Computed values

Crystal; Symmetry; System; expt.; Functional; Remark; Result
PdTaNbS6; -; sheet, +1% biaxial strain in its plane; -; DFT-PBE; -; workfunction 5.52 eV
Ti4InAlC2; P-6m2; -; -; DFT-r2SCAN; -; near-Fermi-level density of states (DOS, window half-width ≈ 0.2 eV) 0.293 states/eV per atom
monoclinic ordered Ge0.4Si0.6O2; C2, #5; +1% (001) biaxial strain; -; rigid-ion Morse (force field); -; average volume per atom 24.1 Å3/atom
cubic Rb2WCl6; Fm-3m, #225; at a pressure of 2 GPa; -; DFT-PBE; -; near-Fermi-level density of states (DOS, window half-width ≈ 0.2 eV) 1.159 states/eV per atom
tetragonal ordered Ba0.5Ca0.5NbO3; P4/mmm, #123; -; -; SevenNet-l3i5 (machine-learned potential); -; average volume per atom 13.8 Å3/atom
tetragonal SrPbSnTiO6; I-4, #82; +1.5% biaxial strain in (100), no Poisson relaxation; -; DFT (LDA); -; calculated E_g^dir 2.845 eV
AlTaO4; Cmmm; -; -; DFT-PBE; -; electron effective mass 0.87 m_e
trigonal ordered Cd0.5Hg0.5S0.5Se0.5; P3m1, #156; -; -; Stillinger-Weber (force field); -; "C44 25.11 GPa; Poisson's ratio ν_H in the Hill approximation 0.297; polycrystalline longitudinal elastic wave velocity v_l 3.800 km/s; polycrystalline transverse sound velocity 2.042 km/s; elastic-constant Debye temperature T_D 228.1 K"
TaO2Cl; P4/mmm; -; -; DFT-PBE; -; calculated E_g^dir 2.124 eV
tetragonal NbNiAl2; I-4m2, #119; -; -; DFT-r2SCAN; -; near-Fermi-level density of states (DOS, window half-width ≈ 0.2 eV) 0.816 states/eV per atom
rhombohedral ordered In0.5Ga0.25Al0.25Sb; R3m, #160; -; -; DFT (LDA); without LO-TO splitting; highest Γ-point phonon frequency 318 cm-1
rhombohedral ordered In0.25Ga0.25Al0.5P; R3m, #160; under uniaxial strain of -0.75% in the [0001] direction; -; DFT-PBEsol; -; "hole effective mass (harmonic mean over directions) 0.350 m_e; E_strained − E_unstrained 0.548 meV per atom; uniaxial tensile stress (negative in compression) -1.045 GPa"
15R-ZnS; R3m; at 6 GPa; ZnS (15-layer polytype, R3m) at ambient pressure: volume 19.85 Å³/atom (diffraction); PET-MAD-S 1.6 (machine-learned potential); -; average volume per atom 18.3 Å3/atom
W3MoS6Se2; P3m1; +3% uniaxial strain along [11-20]; -; GFN1-xTB (tight binding); -; average volume per atom 17.9 Å3/atom
trigonal GeSn4C; P3m1, #156; -; -; PET-OMAD-S (machine-learned potential); -; "isotropic shear modulus μ (Hill approximation) 17.16 GPa; E_Hill 46.58 GPa; C11 69.70 GPa; C12 39.97 GPa; C13 42.92 GPa; C33 110.0 GPa"
orthorhombic TaMo3S8; Imm2, #44; -0.75% (010) biaxial strain; -; r2SCAN+D3(BJ); -; "near-Fermi-level density of states (DOS, window half-width ≈ 0.4 eV) 0.251 states/eV per atom; E_strained − E_unstrained 2.003 meV per atom; mean in-plane stress σ_∥ (positive = tensile) -2.164 GPa"
orthorhombic NaSbSTe; Pmm2, #25; at a pressure of 2 GPa; -; DFT-PBE; -; "unit-cell edge length a 4.239 Å; cell length b 5.677 Å; c-axis length 12.81 Å; density 4.918 g/cm^3; mean nearest-neighbour distance 2.795 Å; shortest Na nearest-neighbour distance 2.740 Å"
ZrTiO4; Cmmm; -2% biaxial strain in the (001) plane; unstrained ZrTiO4 (alloy, Pbcn): band gap 3.65 eV (diffuse reflectance at room temperature); DFT-r2SCAN; -; calculated VBM–CBM gap 2.52 eV
monoclinic HfTa3O8; C2/m, #12; -; -; DFT-PBE; -; average volume per atom 12.2 Å3/atom
tetragonal ordered Hf0.5Zr0.5SiO4; I-4m2, #119; under uniaxial strain of -2.4% in the [100] direction; -; DFT-PBE; -; "hole effective mass (harmonic mean over directions) 2.181 m_e; E_strained − E_unstrained 7.603 meV per atom; uniaxial tensile stress (negative in compression) -9.006 GPa"
RbO3Cl; P21/m; on the lattice of KO3Cl; unstrained RbO3Cl (R3m): refractive index 1.484 (at 589 nm, along c); DFT-PBEsol; -; "lowest optical phonon frequency at Γ (imaginary shown as negative) 39.22 cm-1; average electronic part of the relative permittivity 2.445; long-wavelength refractive index n_∞ averaged over polarisation directions 1.564"
trigonal Se; -; +1.6% biaxial strain in (10-10), no Poisson relaxation; -; PBE+D3(BJ); -; lowest optical phonon frequency at Γ (imaginary shown as negative) 119.5 cm-1
trigonal Ga6PAs5; P3m1, #156; -; -; SevenNet-l3i5 (machine-learned potential); -; formation energy -0.36 eV per atom
monoclinic Hg3S2Te; C2, #5; C2 chemical order, 13% hetero-pairs; -; MACE-MPA-0+D3(BJ) (machine-learned potential); -; formation energy -0.16 eV per atom